Crystal  Space group  measured  Theory  Volume [Å³/atom]
Be4ReSi  F-43m  -  r2SCAN  9.3
Tl5K6Rb4Cl15  P4/mmm  -  r²SCAN+rVV10  27.3
Fe3GdB2  P6/mmm  -  r2SCAN  11.6
Re2Bi4O13  P1  -  r²SCAN+rVV10  16.6
Cu5NaS3  P6_322  -  r2SCAN  16.2
NH4VO3  Pbcm  -  r²SCAN+rVV10  9.0
ZnBa2Br6  R-3  -  r2SCAN  31.3
AuSrNa3  Cmcm  -  r²SCAN+rVV10  34.5
Li3PdH3  P4/nmm  -  r2SCAN  9.4
HgCaCl4  P4/nbm  -  r²SCAN+rVV10  24.9
Ti2BiKO6  C2/m  -  HSE06  16.9
As2P2S4  P2_1/c  -  r2SCAN  26.7
MoMgBa2N4  P3_121  -  PBEsol  18.0
LaTlTe2  R-3m  -  r²SCAN+rVV10  37.3
Pb2LiRbTe3  P-6m2  -  r²SCAN+rVV10  34.5
La3Th5  Im-3m  -  r²SCAN+rVV10  32.3
Nd2Sb  I4/mmm  volume = 29.85 Å³/atom (298 K, diffraction)  r²SCAN+rVV10  30.4
ZnSrSb2  I4/mmm  ZnSrSb2 (Pnma): volume = 28.08 Å³/atom (diffraction)  r²SCAN+rVV10  27.4
ordered Sn0.5Ge0.5I2  P2/m  -  vdW-DF-cx  37.4
NiPtZn2  I4/mmm  -  r2SCAN  13.0
In2Hg4BaGe2  P4/mmm  -  PBEsol  24.7
Pb2CdCa  P4/mmm  -  r2SCAN  27.6
LaPtAs  I41md  -  r2SCAN  22.7
ZnAgCsTe2  P2_1/c  -  r²SCAN+rVV10  30.8